Simulation summary

| Crystal | Space group | Case | Theory | Remark | Result | measured |
|---|---|---|---|---|---|---|
| monoclinic BiZnAg | C2/m | +1.2% biaxial strain in the (010) plane | LDA | - | density of states within about 0.2 eV of the Fermi level 0.265 states/eV per atom | - |
| In3Se2S | P3m1 | at 6 GPa | HSE06+D3 | - | volume 25 Å³ per atom | - |
| orthorhombic Re5Si | Cmmm | on the lattice of Re5Ga | SevenNet-l3i5 (machine-learned potential) | - | shear modulus (Hill average) 16.84 GPa; Young's modulus (Hill average) 49.51 GPa; Poisson's ratio (Hill average) 0.470; longitudinal speed of sound in a polycrystal 4.108 km/s; transverse speed of sound in a polycrystal 0.979 km/s; elastic Debye temperature 134.7 K | - |
| hexagonal KRb2As | P63/mmc | +1% biaxial strain in the (0001) plane | MACE-MPA-0 (machine-learned potential) | - | volume 42 Å³ per atom | - |
| monoclinic C10H10Cl4N2Pt | C2/m | at 3 GPa | HSE06+D3(BJ) | - | lowest optical phonon at the zone centre (negative if imaginary) 63.80 cm⁻¹ | - |
| hexagonal YC | P63/mmc | - | HSE06 | - | volume 17 Å³ per atom | - |
| delta′-Ti2N | I41/amd | +0.75% biaxial strain in the (110) plane | r2SCAN | - | strain normal to the (110) plane -0.609 % | - |
| tetragonal AlB4N5 | I-4 | - | PBEsol | - | elastic constant C33 615.7 GPa; elastic constant C44 328.9 GPa; Poisson's ratio (Hill average) 0.182; Vickers hardness (empirical estimate) 40.56 GPa; longitudinal speed of sound in a polycrystal 14.08 km/s; transverse speed of sound in a polycrystal 8.777 km/s | - |
| cubic Mg6W | Fm-3m | - | HSE06 | - | volume 22 Å³ per atom | - |
| tetragonal ZnAg2O4 | I41/a | - | r2SCAN | - | volume 12 Å³ per atom | - |
| tetragonal BiCu2Ba2Sb | P-4m2 | - | HSE06 | without LO-TO splitting | top optical phonon 121 cm⁻¹ | - |
| tetragonal Pb4Cu2VZr | P4mm | - | BLYP | - | volume 24 Å³ per atom | - |
| chalcopyrite MgSiP2 | - | -1.5% uniaxial strain along [110] | r2SCAN | - | computed smallest direct gap 1.686 eV | unstrained MgSiP2 (I-42d): band gap = 2.2 eV |
| tetradymite-type Sb2SeTe2 | R-3m | -3% biaxial strain in the (11-20) plane | SCAN+rVV10 | - | volume 29 Å³ per atom | unstrained Sb2SeTe2 (R-3m): volume = 30.32 Å³/atom (302 K, diffraction) |
| Pd3Sn4 | C2/m | - | PBEsol | - | energy of formation -0.5 eV per atom | - |
| MgY2Ag | P4mm | - | HSE06 | - | computed band gap 0.0 eV | - |